Simulation summary

crystal & symmetry & method & result & measured \\
\hline
wurtzite CdO & - & DFT-LDA & average volume per atom 15.8 Å³ per atom & CdO (Fm-3m): volume 12.95 Å³/atom (diffraction) \\
AlSc$_{3}$N$_{4}$ & P$\bar{4}$3m & WC & harmonic average of the effective mass of holes over crystal directions 1.911 mₑ & - \\